Experimentally, undoped SrTiO3 (cubic perovskite, Pm-3m) has a band gap of 3.25 eV. At the r²SCAN+rVV10 level, a N_O center (5-fold site) in strontium titanium oxide (Imma) (16.7% N substitution) shows a calculated widest gap near the Fermi level of 0.719 eV and a calculated gap between filled and empty levels of 0.000 eV.
At the HSE06 level, Ca2LaYIr2Zn2 (C2) shows a calculated band gap of 0.00 eV.
According to PET-MAD-S 1.6 (machine-learned potential), a Zn_Al center (6-fold site) in Sr2CaAg2Al7 (C2/m) (1/21 substitution) has a substitution energy of 0.07 eV.
At the PBEsol level, Pd12CuSn3 (P4/mmm) shows a density of states within about 0.4 eV of the Fermi level of 0.709 states/eV per atom.
According to r²SCAN, As substituting for S (site 1 of 2) in Cu2CdSiS3Te (Cm) (1 in 12) has a lattice constant a of 8.049 Å, a lattice constant b of 7.888 Å, a lattice constant c of 6.622 Å, a mean distance from the doped site to its 4 nearest neighbours of 2.387 Å and a change in volume per atom of 0.978 %.
At the TM level, a neutral Cd vacancy (next to 1 Se and 3 Te) in Cd2SeTe (P3m1) (36-atom cell) shows a calculated widest gap near the Fermi level of 0.567 eV and a calculated gap between filled and empty levels of 0.000 eV.
At the PET-OMAD-S (machine-learned potential) level, a Ru_Ta center in K3HfTa2O9 (P-3m1) (1/6 substitution) shows a substitution energy of 6.04 eV.
In the lab, InSe (gamma, layered, R3m) shows an optical gap of 1.48 eV (few layers, 5 layers, 300 K, photoluminescence). According to evGW0@r²SCAN, an ultrathin sheet of gamma-indium(II) selenide (1-layer) has a calculated band gap of 3.29 eV.
At the PBEsol level, YMnSiN (P4/nmm) shows a transverse speed of sound in a polycrystal of 3.530 km/s and an elastic Debye temperature of 492.0 K.
At the TASK level, a Sb_Sn center in SnSi5C6 (P-4m2) (1/4 substitution) shows a calculated widest gap near the Fermi level of 1.613 eV and a calculated gap between filled and empty levels of 0.000 eV.
At the r²SCAN level, a Te_P center (site 2 of 2) in Mg2Si2P3As (C2) (1/12 substitution) shows a lattice constant a of 11.85 Å, a lattice constant b of 5.820 Å, a lattice constant c of 5.799 Å, a mean distance from the doped site to its 4 nearest neighbours of 2.722 Å and a change in volume per atom of 2.105 %.
According to HSE06, a (10-11) film of MgSnP (about 8 Å thick (on the ordered crystal's own axes), with Pb for the outermost Sn) has a density of states within about 0.2 eV of the Fermi level of 0.402 states/eV per atom.
According to PBEsol+DMFT, CoCuAl (F-43m) has a largest lasting moment of a d shell in the paramagnet of 0.456 μB and a largest instantaneous moment of a d shell of 1.480 μB.
At the HSE06+D3 level, an ultrathin sheet of ZrTiS4 (P2/m) (2-layer-thick film) shows a cleavage energy of 0.28 J/m2.
At the mBEEF level, a MgB2C2(001) slab (Pnnm) (film 5.5 angstroms in thickness) shows an ionization potential of 5.36 eV.
At the HSE06 level, a N_S center in a sheet of germanium(II) sulfide (11.1% N substitution) (remark: doubtful: a missing or small moment may come from starting with too little spin, or none) shows a calculated widest gap near the Fermi level of 2.361 eV and a calculated gap between filled and empty levels of 0.000 eV.
At the PBEsol level, a neutral Ca vacancy in Ca2Zn6Si3 (P31m) (33-atom cell) shows a density of states within about 0.4 eV of the Fermi level of 0.265 states/eV per atom.
At the HSE06 level, a Li_Pd center in Zr2PdAl3 (P6_3/mmc) (1/6 substitution) shows a density of states within about 0.4 eV of the Fermi level of 0.668 states/eV per atom.
According to r²SCAN, a V_O^{0} center in Ti4C3O (Cmmm) (supercell size: 32 atoms) has a mean outward shift of the defect site's first shell of neighbours of 0.041 Å and a largest shift of a host atom of 0.059 Å.
At the r²SCAN level, a V_Sn^{0} center (site 3 of 3) in PbSn5Se6 (C2/m) (supercell size: 36 atoms) (remark: doubtful: the cells may differ in a second way, such as a distortion that only some of them made, so their differences needn't come from the stated change) shows a mean outward shift of the defect site's first shell of neighbours of 0.091 Å and a largest shift of a host atom of 0.168 Å.
At the HSE12s level, an YTe2(100) slab (P4/nmm) (film 11.0 angstroms in thickness) (remark: doubtful: it includes the strain energy of another functional's geometry) shows a surface energy of 0.47 J/m2.
According to r²SCAN, a neutral Y vacancy (6-fold site) in Y4ZnN3 (P63/mmc) (48-atom cell) has a density of states within about 0.4 eV of the Fermi level of 0.381 states/eV per atom.
According to SevenNet-0 (machine-learned potential), a Sb_Na^{0} center in CsNa2SbSe4 (I-42m) (32-atom supercell, referenced to the pure elements) has a formation energy of 1.52 eV.
According to N12, a Ni8Sn2Sb(001) slab (Immm) (film 16.4 angstroms in thickness) has a work function of 4.19 eV.